## Sr₂Y₂CuAgSeSTe₄ [Amm2, no. 38], superlattice period 1 + 1
r²SCAN results
volume: 27.9 Å³/atom

## wolframite-type manganese(II) tungstate
r2SCAN+rVV10 results
remark: not the ground state
volume: 11.3 Å³/atom
experiment: volume 11.58 Å³/atom (diffraction)

## half-Heusler PtTmSb
HSE12 results
remark: doubtful: the cells may be in different spin or electronic states, so their differences needn't come from the stated change
volume: 23.1 Å³/atom

## NiAu$_2$Li$_2$ [P4/mmm, No. 123], 1/1 superlattice
SevenNet-l3i5 (machine-learned potential) results
volume: 14.5 Å³/atom

## PbSnTeSe [Pm], 1 + 1 superlattice
r²SCAN results
volume: 32.7 Å³/atom

## Pt$_3$Zn$_3$Ta$_2$ [Pmc2$_1$, No. 26], 2/2 superlattice
HSE results
volume: 15.7 Å³/atom

## AlCuV [P4/nmm, No. 129]
PET-OMat-S (machine-learned potential) results
volume: 13.5 Å³/atom

## B8 magnesium telluride
HSE results
volume: 26.1 Å³/atom
experiment: MgTe (P63mc): volume 33.00 Å³/atom (diffraction)

## NbTaK$_2$O$_6$ [R3m, No. 160], 2/2 superlattice
r²SCAN results
volume: 12.8 Å³/atom

## MnLi$_2$Br$_2$Cl$_2$ [Pmm2, No. 25], 2/2 superlattice
WC results
volume: 21.1 Å³/atom

## La2TeSO2 [Aem2], 2 + 2 superlattice
GGA-PBEsol results
volume: 20.7 Å³/atom

## In$_2$Ni$_2$Co$_2$CdMg [P-4m2, No. 115], 1/1 superlattice
PET-OMat-S (machine-learned potential) results
volume: 14.9 Å³/atom

## RhTi$_2$ [C2/m, No. 12]
GGA-PBEsol results
volume: 15.1 Å³/atom

## Pd4Ag2ZnHg [P4/mmm], 1 + 1 superlattice
r²SCAN results
volume: 16.0 Å³/atom

## Ti2AgAu [Pmm2], 1 + 1 superlattice
MACE-MPA-0 (machine-learned potential) results
volume: 17.1 Å³/atom

## NbSeS [R3m, No. 160], 1/1 superlattice
GFN1-xTB (tight binding) results
remark: doubtful: it relaxed to a cell whose proportions differ from the given one's by over 8%
volume: 16.4 Å³/atom

## Ti$_3$Ge [Cmcm, No. 63]
WC results
volume: 15.5 Å³/atom

## InAu3Sb [Pmmn]
GGA-PBEsol results
volume: 20.7 Å³/atom

## BaPdAgBiSb [P4/nmm], 1 + 1 superlattice
PET-MAD-S 1.6 (machine-learned potential) results
volume: 26.7 Å³/atom

## In2H2SeS [P1], 1 + 1 superlattice
PET-OMAD-S+D3(BJ) (machine-learned potential) results
remark: doubtful: it relaxed to a cell whose proportions differ from the given one's by over 8%
volume: 20.8 Å³/atom

## WVO$_4$ [P2$_1$/m, No. 11], 4/4 superlattice
MACE-MPA-0 (machine-learned potential) results
remark: doubtful: it relaxed to a cell whose proportions differ from the given one's by over 8%
volume: 12.5 Å³/atom

## ordered Ga₀.₅Al₀.₂₅In₀.₂₅P₀.₂₅As₀.₇₅ [Pm, no. 6], superlattice period 1 + 1
HSE results
volume: 23.5 Å³/atom

## TaWRh4Ni2 [Cm], 2 + 2 superlattice
HSE results
volume: 13.4 Å³/atom

## CuCNS [P6$_3$mc, No. 186]
r2SCAN-L results
volume: 17.1 Å³/atom
experiment: CuCNS (Pbca): volume 16.53 Å³/atom (diffraction)

## GaAlMgSe$_4$ [P222, No. 16], 1/1 superlattice
HSE results
volume: 25.3 Å³/atom

## MgCdTeSe [P4mm], 4 + 4 superlattice
r²SCAN results
volume: 24.8 Å³/atom

## PtRhFe [I4mm, No. 107]
PET-OMat-S (machine-learned potential) results
remark: not the ground state
volume: 13.3 Å³/atom

## Eu$_2$HFCl$_2$ [P2$_1$/m, No. 11], 2/2 superlattice
GGA-PBEsol results
volume: 18.0 Å³/atom

## Cu$_2$Gd [Imma, No. 74]
PET-OMat-S (machine-learned potential) results
volume: 18.3 Å³/atom

## CaSrRb$_2$P$_2$ [P-4m2, No. 115]
HSE results
volume: 35.2 Å³/atom

## SrCuGaN [P4/nmm]
r²SCAN results
volume: 17.2 Å³/atom

## RuTaSi [P-6m2, No. 187]
GGA-PBEsol results
volume: 14.5 Å³/atom